Crystal	Symmetry	experiment	Functional	Remark	Heat of formation [eV atom⁻¹]
AgCuIn2Se4	I-4	-	HSE	-	-0.6
IrClBr3	Cc	-	HSE06+D3(BJ)	-	-0.5
Zr3Ag2PdAl3	P-62m	-	r²SCAN	-	-0.5
CaYIr4	F-43m	-	PET-MAD-S 1.6 (machine-learned potential)	-	-0.7
Tl2CdF4	I4/mmm	-	rev-vdW-DF2	-	-2.0
chalcopyrite zinc silicon nitride	-	-	GGA-PBEsol	-	-0.9
Cd2Zn2S3Se	R3m	-	r²SCAN	-	-0.9
Cu3In4	R-3m	-	GGA-PBEsol	-	0.1
stannite-type Cu2CdSiTe4	-	-	SCAN	-	-0.2
Zr3AgZn2	P4/mmm	-	r²SCAN	-	-0.2
KCaI2Br	Cmcm	-	vdW-DF-C09	-	-2.2
CoPt	P4/nmm	CoPt (P4/mmm): formation enthalpy -25 kJ/mol (thermochemical compilation)	GGA-PBEsol	-	0.0
Na2CdSe2	P3m1	-	PET-OMAD-S (machine-learned potential)	-	-0.8
In3BN4	P-43m	-	GGA-PBEsol	-	0.0
LaPd4Au	Cmmm	-	optB88-vdW	doubtful: it includes the strain energy of another functional's geometry	-0.6
Hf2C	P-3m1	-	LAK	doubtful: it includes the strain energy of another functional's geometry	-0.7
ScPtZn	Cmcm	-	SevenNet-l3i5 (machine-learned potential)	-	-1.0
Pd5AuIn2	I4/mmm	-	r²SCAN	-	-0.5
NiSe6IBr	P1	-	MS1	doubtful: it includes the strain energy of another functional's geometry	-0.1
Ni6InSb	P-6m2	-	LDA	-	-0.2
Pt3SeS5	P3m1	-	SG4	doubtful: it includes the strain energy of another functional's geometry	-0.4
Nb4RuAlN2	P-6m2	-	GGA-PBEsol	-	-0.7
InGa2Al2P5	Imm2	-	r²SCAN	-	-0.6
Ca2La2Zn	Cmcm	-	optB88-vdW	-	-0.1
Nb2PdSi2	Immm	-	PET-OMAD-S (machine-learned potential)	-	-0.7
Cs3RbS2	P-4m2	-	r²SCAN	-	-1.2
K2PBr5	C2	-	r2SCAN+D3(BJ)	doubtful: it includes the strain energy of another functional's geometry	-1.3
AgCuF6	R-3	-	rVV10	doubtful: it includes the strain energy of another functional's geometry	-1.3
calcite calcium carbonate	-	formation enthalpy -1206.9 kJ/mol (calcite, 298 K)	BLYP	-	-2.4
BaCaAg2P2	P-3m1	-	r2SCAN-L	-	-0.8
In2HfBr6	C2/m	-	optB88-vdW	doubtful: it includes the strain energy of another functional's geometry	-1.4
In2Ga2Te3Se3	Cm	-	PET-OMat-S+D3(BJ) (machine-learned potential)	-	-0.4